First-principles data

* WCu5 (space group C2/m): DFT (r2SCAN) mean distance from the Cu site to its 8 nearest neighbours 2.519 Å
* SrAg2PbS4 (space group I-42m), +1.5% uniaxial strain along [100]: HISS (remark: doubtful: the cells may differ in a second way, such as a distortion that only some of them made, so their differences needn't come from the stated change) volume 24 Å³/atom
* indium mononitride, +5.4% shear strain between [1-100] and [11-20]: vdW-DF2 energy relative to the unstrained cell 7.994 meV/atom, shear stress 2.754 GPa
* MnAu5 (space group P-62m), at 3 GPa: DFT (r2SCAN) calculated band gap 0.0 eV
* RbLiZrF₆ (space group P312): DFT-LDA elastic constant C33 39.78 GPa, elastic constant C44 17.77 GPa, Poisson's ratio (Hill average) 0.331, longitudinal speed of sound in a polycrystal 3.825 km/s, transverse speed of sound in a polycrystal 1.921 km/s, elastic Debye temperature 254.9 K
* Hf₂SnS₃Se₃ (space group P3m1), -3% biaxial strain in the (0001) plane: r²SCAN+D3(BJ) lowest optical phonon at the zone centre (negative if imaginary) 18.65 cm⁻¹
* ordered Ga₀.₂Al₀.₈P (space group I-4m2): DFT (r2SCAN) (remark: doubtful) mean electron mass 0.33 m_e
* CMn₂ (space group P-3m1), on the lattice of CV2: DFT (r2SCAN) mean distance to the nearest neighbour 1.998 Å, mean distance from the Mn site to its 3 nearest neighbours 1.998 Å
* Cs₂HgPbS₄ (space group C2): TPSSh calculated smallest direct gap 1.984 eV
* CaZn₂Ag₂ (space group I4/mmm): MS-B86bl energy of formation -0.2 eV/atom
* In2Al2PSb3 (space group P3m1): PET-MAD-S 1.6 (machine-learned potential) bulk modulus 51 GPa
* distrontium stannate (space group Cmce), -1% biaxial strain in the (100) plane: DFT (r2SCAN) (remark: without LO-TO splitting) top optical phonon 775 cm-1
* RbIn₂TlSe₄ (space group P-6m2): hybrid DFT (HSE06) calculated smallest direct gap 1.703 eV
* LaAu₂Si₂ (space group I4/mmm): WC volume 19 Å³/atom; vs measured: volume 19.15 Å³/atom (diffraction)
* Ra₃SrO₄ (space group Cmmm): PET-MAD-S 1.6 (machine-learned potential) lowest optical phonon at the zone centre (negative if imaginary) -92.44 cm⁻¹
* MnV₂O₄ (space group Fd-3m): r²SCAN+rVV10 (remark: not the ground state) net moment 1.3 μB/atom; vs measured: saturation moment per atom 0.293 μB (spinel, 4 K)
* Na2CdSTe (space group P3m1), +3.38% shear strain between [1-100] and [0001]: DFT (PBEsol) energy relative to the unstrained cell 1.340 meV/atom, shear stress 0.497 GPa
* NaRuPb₂O₆ (space group R3): DFT (PBEsol) volume 13 Å³/atom
* Ti₆Nb₄CoPd (space group I4/mmm), +1% biaxial strain in the (110) plane: MS0 density of states within about 0.4 eV of the Fermi level 1.268 states/eV per atom, energy relative to the unstrained cell 0.375 meV/atom, mean in-plane stress, positive in tension 0.805 GPa
* ordered AlSb₀.₆As₀.₄ (space group Cm): DFT (r2SCAN) (remark: doubtful) mean electron mass 0.38 m_e
* Na4Hg4Te3Se (space group Cm): DFT (r2SCAN) volume 32 Å³/atom
* ordered Ge₀.₃₇₅Si₀.₆₂₅ (space group R3m), +0.8% uniaxial strain along [0001]: DFT (r2SCAN) (remark: without LO-TO splitting) top optical phonon 494 cm-1
* Pd2AuZn3 (space group P4/mmm): DFT (r2SCAN) (remark: without LO-TO splitting) top optical phonon 198 cm-1
* Ru₂Al (space group P-3m1), on the lattice of Cu2Al: hybrid DFT (HSE06) net moment 0.3 μB/atom